Computed values

monoclinic Ni2PAs (C2/m, #12), P = 6 GPa by PBE → DOS at E_F 0.421 states/eV per atom
MgCoAu (Amm2) by PBE → DOS at E_F 0.692 states/eV per atom, spin polarisation of the electronic states near the Fermi level -50.17 %, largest single-site spin moment (m_max) 1.629 μB
Co2Cu2InGa (P-6m2) by LDA → DOS at E_F 0.763 states/eV per atom, spin polarisation of the electronic states near the Fermi level -42.05 %, largest single-site spin moment (m_max) 0.946 μB
Pt2CoNiSi4 (Pm) by r2SCAN → DOS at E_F 0.274 states/eV per atom
tetragonal ZrPbS (P4/nmm, #129), -3% (001) biaxial strain by r2SCAN+rVV10 → DOS at E_F 0.360 states/eV per atom
beta-Co by PBE → DOS at E_F 1.240 states/eV per atom, mean Fermi speed 3.709 10⁵ m/s, spin polarisation of the electronic states near the Fermi level -74.63 %, Hill shear modulus 101.9 GPa, Hill Young's modulus E_H 263.4 GPa, C11 293.3 GPa [experimental value: Young's modulus 199.7 GPa (β (fcc), 298 K), C11 225 GPa (298 K); Co (P63/mmc): shear modulus 77.47 GPa (polycrystal, averaged literature data, extrapolated to 0 K with empirical linear temperature law)]
tetragonal CdIn2Se4 (I-4m2, #119) by PBE → DOS at E_F 0.341 states/eV per atom, relative total energy (I-42m phase taken as zero) 207.0 meV atom⁻¹
trigonal Bi2SbS3 (P-3m1, #164), P = 2 GPa by PBE+D3(BJ) (remark: doubtful) → DOS at E_F 0.494 states/eV per atom
HfNbN2 (P3m1) by LDA → DOS at E_F 0.744 states/eV per atom, mean Fermi speed 2.644 10⁵ m/s
hexagonal MgSn3 (P63/mmc, #194) by PBE+D3(BJ) → DOS at E_F 0.562 states/eV per atom
tetragonal HfSiTe (P4/nmm, #129) by r2SCAN (remark: doubtful) → DOS at E_F 0.086 states/eV per atom
cubic In2O (Pn-3m, #224) by PBE → DOS at E_F 0.474 states/eV per atom